Computed values

fluorite-type SiO2 (Fm-3m); MACE-MPA-0+D3(BJ) (machine-learned potential); volume 7.8 Å³/atom [lab value: SiO2 (P3221): volume = 12.54 Å³/atom (diffraction)]
TaIrNi2 (P4/mmm); OFR2; volume 13.0 Å³/atom